Compound, Space group, System, expt., Functional, Volume per atom [Å^3/atom]
AuCoSn8, "C222, no. 21", -, -, PET-OMat-S (machine-learned potential), 24.5
AlAs6Ga5, "Cm, no. 8", -, -, PBE+D3, 23.7
InS, P63/mmc, -, InS (Pnnm): volume 23.29 Å³/atom (diffraction), DFT-LDA, 25.2
CsNaSe, "F-43m, no. 216", -, CsNaSe (P4/nmm): volume 33.56 Å³/atom (diffraction), DFT (PBEsol), 38.7
Pb2ZrSnO6, Pmm2, -, -, DFT (PBE), 14.6
CuO2Zn, "P-4m2, no. 115", -, -, DFT (PBE), 12.1
BrClCsLi, "R3m, no. 160", at 0.5 GPa, -, PET-OMat-S+D3(BJ) (machine-learned potential), 28.3
GaBNSb, P3m1, -, -, PBE+D4, 15.2
Al4PdPt, "R-3m, no. 166", at 7.5 GPa, -, DFT (PBE), 16.6
cubic perovskite BaMoO3, "Pm-3m, no. 221", at 15 GPa, -, PW91+U, 12.6
BrCa2N, "R-3m, no. 166", -, -, DFT (PBEsol), 19.9
Pb2RuTaO6, Pmm2, -, -, rev-vdW-DF2, 13.0